First-principles data

compound & space group & case & measured & theory & remark & result \\
\hline
SnSe (stannous selenide) & - & isolated sheet, +1.5% in-plane biaxial strain & - & r2SCAN & doubtful: it relaxed to a cell whose proportions differ from the given one's by over 8% & E$_{vac}$ − E$_{CBM}$ 3.21 eV \\
BiSbSe$_{3}$ & No. 71 & - & - & PET-OMAD-S (machine-learned potential) & - & ΔH$_{f}$ -0.13 eV atom⁻¹ \\
alpha-quartz silicon(IV) oxide & No. 154 & - & volume = 13.03 Å³/atom (diffraction) & PBE & - & atomic volume 12.8 Å^3/atom \\
Ba2 O6 Re1 Ti1 & Fm$\bar{3}$m & - & - & MACE-MPA-0 (machine-learned potential) & - & v$_{L}$ (polycrystal) 5.958 km/s; transverse sound velocity v$_{t}$ of the polycrystalline aggregate 3.204 km/s; Debye temperature from elastic constants 447.6 K \\